Formula  Symmetry  Case  Theory  Remark  Result  observed
orthorhombic ordered Pt5InAs0.5P0.5  No. 47  -  optB88-vdW  -  density of states within about 0.4 eV of the Fermi level 0.228 states/eV per atom  -
ZrTiSi2  Pmn21  -  r²SCAN  -  density of states within about 0.4 eV of the Fermi level 0.344 states/eV per atom  -
rock-salt HfC  Fm-3m  -  LDA  -  density of states within about 0.4 eV of the Fermi level 0.149 states/eV per atom; shear modulus (Hill average) 196.4 GPa; Young's modulus (Hill average) 473.5 GPa; elastic constant C11 576.1 GPa; elastic constant C12 114.0 GPa; elastic constant C44 176.1 GPa  shear modulus = 179 GPa (rock salt), Young's modulus = 424 GPa (rock salt), C11 = 500 GPa (B1 NaCl, 298 K), C12 = 114 GPa (B1 NaCl, 298 K), C44 = 180 GPa
alpha-Ta  -  neutral Ta self-interstitial, 32 atoms/cell  PBE  -  density of states within about 0.4 eV of the Fermi level 1.050 states/eV per atom  -
cubic perovskite SrFeO3  Pm-3m  La substituting for Sr, 25% La  r²SCAN  -  density of states within about 0.4 eV of the Fermi level 0.200 states/eV per atom; spin polarisation near the Fermi level 1.46 %; net spin moment of the cell 15.85 μB; largest spin moment on one atom 3.439 μB  -
rhombohedral LaYCo2O6  No. 155  -  LDA  -  density of states within about 0.4 eV of the Fermi level 0.552 states/eV per atom  -
Pt3NiSi4  Pm  neutral Pt vacancy (site 3 of 3), 32-atom cell  r²SCAN  -  density of states within about 0.4 eV of the Fermi level 0.260 states/eV per atom  -
TiTaCo6  P4/mmm  -  PBEsol  -  density of states within about 0.4 eV of the Fermi level 1.136 states/eV per atom  -
orthorhombic TaW2MoSe8  No. 25  neutral W monovacancy (site 2 of 2), 24 atoms/cell  PBE  -  density of states within about 0.4 eV of the Fermi level 0.581 states/eV per atom  -
Al  -  -  optB88-vdW  doubtful  density of states within about 0.4 eV of the Fermi level 0.369 states/eV per atom  -
rhombohedral LiOsO3  No. 167  Bi replacing Os, substitution level 1/8  PBE  -  density of states within about 0.4 eV of the Fermi level 0.552 states/eV per atom  -
ordered Sn0.5Ge0.5STe  -  2D slab  PBEsol  -  density of states within about 0.4 eV of the Fermi level 0.318 states/eV per atom  -
trigonal NbMoS2Se2  No. 156  neutral Se monovacancy (next to 3 Mo), 24 atoms/cell  PBE+D3(BJ)  doubtful  density of states within about 0.4 eV of the Fermi level 0.518 states/eV per atom  -
orthorhombic ZrAl3  No. 69  -  PBEsol  doubtful: it relaxed to a cell whose proportions differ from the given one's by over 8%  density of states within about 0.4 eV of the Fermi level 0.284 states/eV per atom  -
β-Ti3Au  Pm-3n  Ag substituting for Au, 25% Ag  PBEsol  -  density of states within about 0.4 eV of the Fermi level 1.118 states/eV per atom  -
B2 NiAl  No. 221  -  LDA (VWN)  -  density of states within about 0.4 eV of the Fermi level 0.424 states/eV per atom  -
hexagonal GdPt2Sn  No. 194  Al replacing Sn, 12.5% Al doping  PBE  -  density of states within about 0.4 eV of the Fermi level 0.492 states/eV per atom; spin polarisation near the Fermi level -8.78 %; net spin moment of the cell 56.84 μB; largest spin moment on one atom 6.971 μB  -
BaMg2Al2  Cm  Si substituting for Al (next to 3 Al and 3 Mg), 1 in 12  PBE  -  density of states within about 0.4 eV of the Fermi level 0.527 states/eV per atom  -
tetragonal Hf2TiCN2  No. 107  -  LDA  -  density of states within about 0.4 eV of the Fermi level 0.301 states/eV per atom  -
monoclinic MgAlSi4  No. 10  -  r²SCAN  doubtful  density of states within about 0.4 eV of the Fermi level 0.221 states/eV per atom; energy of mixing from MgSi2 and AlSi2 in the R-3m structure 11.89 meV/atom  -
monoclinic TiNb5C3N3  No. 8  -  r²SCAN  -  density of states within about 0.4 eV of the Fermi level 0.365 states/eV per atom  -
CuPt-type PtAg  -  -  vdW-DF2  -  density of states within about 0.4 eV of the Fermi level 0.428 states/eV per atom  -
tetragonal WSi2  I4/mmm  -  r²SCAN  -  density of states within about 0.4 eV of the Fermi level 0.102 states/eV per atom  -
Ti2TaNbSi8  Cm  neutral Si vacancy (site 2 of 6), 24-atom cell  PBEsol  -  density of states within about 0.4 eV of the Fermi level 0.305 states/eV per atom  -